Computed values

According to Ziman's formula (on r2SCAN's electron-phonon coupling, with PBEsol's spin-orbit correction), hR24-tungsten triboride has a rise of the phonon-limited resistivity with temperature at 300 K in r2SCAN, with any correction for spin-orbit coupling of 0.510 % per K.

According to DFT-r2SCAN, IrFe3 in No. 225 has a width of the hyperbolic range of photon energy of 0.00 eV, a chroma C* of 8, a lightness L* of 80, a redness a* of -2, a yellowness b* of 8 and a least plasma energy over polarisations of 5.56 eV.

According to r2SCAN+rVV10, LiGeSbSe3 in No. 156 has a formation energy of -0.52 eV/atom.

According to DFT-r2SCAN, iron mononitride in No. 216 has a volume of 10.9 Å³/atom. When it is measured, the volume is 9.99 Å³/atom (diffraction).

According to DFT-PBEsol, the (11-20) facet of hexagonal chromium disilicide (spin-unpolarized) has a surface energy of 2.37 J/m2.

At the DFT-r2SCAN level, Cu3Mg2Ge in No. 194 shows a ratio of the second-greatest to the greatest of the three principal plasma energies of 0.67, a share of sunlight that a flat surface absorbs of 37 %, a transmittance of daylight through a film 10 nm thick of 15 %, a plasmonic quality −ε1/ε2 at 633 nm of 0.06, a reflectance at 633 nm of 60 % and a contrast of the reflectance between polarisations at 633 nm of 4 points.

At the DFT-r2SCAN level, PaTlO3 in No. 221 shows a density of 9.57 g/cm³, an energy above competing phases of -44 meV/atom and a cohesive energy of 6.34 eV/atom.

According to DFT-r2SCAN, CsCl-type cesium bromide in No. 221 has a formation energy of -2.02 eV/atom. Measurements on CsBr (Pm-3m) find a formation enthalpy of -94.3 kcal/mol (CsCl type, 298 K).

At the DD-r2SCANH with spin-orbit coupling level, LiBe2GaSe4 in I-42m shows a calculated band gap of 3.82 eV.

According to DFT-r2SCAN, Ti5Ru in P4/mmm has a volume of 16.4 Å³/atom.

At the r2SCAN, with independent particles level, Zr5BN4 in I4/m shows a film's extinction coefficient k at 365 nm of 1.22 and a film's refractive index n at 365 nm of 2.32.

At the DFT-r2SCAN level, the (11-2) surface of PrPt8P2 in C2/m shows a surface energy of 1.51 J/m2.

At the DFT-r2SCAN level, Al4CON2 in No. 31 shows a density-of-states mass of the electrons of 0.30 mₑ, a density-of-states mass of the holes of 1.39 mₑ, an electrons' least distance to the next band, among the states near their edge of 1.20 eV, an electron mass in the lightest direction of 0.30 mₑ, an electron mass in the heaviest direction of 0.32 mₑ and a distance from the electrons' edge to the other spin's of 0.00 eV.

At the DFT-r2SCAN level, the (10-10) facet of Hf3N in No. 167 shows a work function of 3.20 eV.

At the phonons at Γ and the response to a field (r2SCAN) level, Bi2PbS4 in No. 62 shows a static permittivity, as AMSET was given it of 113.2 and a polar phonon's effective energy of 25 meV.

According to DFT-r2SCAN, TlPd6Mg in No. 107 has a lowest optical vibration at Γ of 84 cm⁻¹ and a highest vibration at Γ, without the longitudinal shift of 256 cm⁻¹.